DFT results

monoclinic Ba2BiTaO6 (No. 12)
functional: MACE-MPA-0 (machine-learned potential)
V/N: 16.3 Å³/atom

monoclinic Sc5Co (No. 12), biaxially strained by -0.5% in the (001) plane
functional: PBEsol
density of states within about 0.2 eV of the Fermi energy: 1.315 states/eV per atom
E(ε) − E(0): 0.531 meV/atom
mean in-plane stress (negative in compression): -0.684 GPa

GeH4 (C2/c)
functional: r2SCAN+rVV10
energy relative to the P212121 phase: 160.1 meV/atom

tetragonal Ba2RuPbS6 (No. 123), at 4 GPa
functional: WC
density of states within about 0.2 eV of the Fermi energy: 0.593 states/eV per atom
largest local magnetic moment (spin contribution): 1.718 μB

orthorhombic AuCuZn2 (No. 59), biaxially strained by -2.4% in the (001) plane
functional: PET-OMat-S (machine-learned potential)
lowest zone-centre optic mode frequency (negative when imaginary): 43.67 cm-1

orthorhombic C4H9NO3 (No. 19)
functional: rVV10
V/N: 7.8 Å³/atom
measured: volume 8.38 Å³/atom (100 K, diffraction)

AgLiMnAsTe4 (I-4)
functional: PET-OMat-S (machine-learned potential)
V/N: 31.6 Å³/atom

trigonal LaNiO6Br (No. 149)
functional: PBEsol
remark: not the ground state; doubtful: two programs disagree under PBEsol
lowest zone-centre optic mode frequency (negative when imaginary): 117.4 cm-1

monoclinic BaPtP6 (No. 12)
functional: vdW-DF
reciprocal of the direction-averaged inverse hole effective mass: 0.309 m_e
shear modulus (VRH average): 25.67 GPa
Young's modulus E in the Hill approximation: 65.01 GPa
Poisson's ratio (Hill): 0.267
longitudinal wave velocity of the polycrystalline aggregate: 4.260 km/s

Fe2PdAl2B2 (Cmmm), -2.4% biaxial strain in the (001) plane, other dimensions held
functional: HISS
density of states within about 0.2 eV of the Fermi energy: 0.157 states/eV per atom
spin polarization ratio near the Fermi energy: -2.41 %
largest local magnetic moment (spin contribution): 2.059 μB

MnFe2Ni8 (C2/m)
functional: PBEsol
shortest Fe–neighbor distance in the first coordination shell: 2.433 angstrom
first-shell Fe bond distance (max.): 2.545 angstrom

trigonal CdZn2Se2Te (No. 156)
functional: SCAN
remark: doubtful: it includes the strain energy of another functional's geometry
ΔH_f: -0.61 eV per atom